Computed values

C₆Ta₃Ti₂W (space group P-3m1, trigonal), [11-20] axis strained uniaxially by +1% by r2SCAN+rVV10 => average volume per atom 10.7 Å^3/atom
KO₆PbTa₂ (space group Fm-3m, cubic) by DFT-r2SCAN => average volume per atom 13.0 Å^3/atom
CuPt₈ (space group I4/mmm, tetragonal) by DFT-HSE06 => average volume per atom 14.8 Å^3/atom
Na2MnTeO6 (space group R3), no spin by DFT-r2SCAN => average volume per atom 11.9 Å^3/atom
F₂O₆PdTe₂ (space group P-3, trigonal) by rev-vdW-DF2 => average volume per atom 14.2 Å^3/atom
KNaPo (space group P4/nmm, tetragonal) by DFT-HSE06 => average volume per atom 37.7 Å^3/atom
Al₁₂Mn (space group Im-3, cubic) by MACE-MPA-0 (machine-learned potential) => average volume per atom 15.7 Å^3/atom
ordered InP₀.₈Sb₀.₂ (space group I-4m2, tetragonal), [001] axis strained uniaxially by -0.75% by DFT-r2SCAN => average volume per atom 27.4 Å^3/atom
Br₅CuK₄ (space group R3m, rhombohedral) by DFT-HSE06 => average volume per atom 43.7 Å^3/atom
As₂CdFr₂Zn (space group P-6m2, hexagonal) by DFT-HSE06 => average volume per atom 34.5 Å^3/atom
AsB₄BiSb₂ (space group Amm2, orthorhombic) by PET-OMat-S (machine-learned potential) => average volume per atom 17.9 Å^3/atom
K2NiF4-type Ca2GeO4 (space group I4/mmm), -0.75% biaxial strain in the (001) plane by DFT (LDA) => average volume per atom 11.3 Å^3/atom; vs experimental value: unstrained Ca2GeO4 (Pnma): volume 14.46 Å³/atom (295 K, diffraction)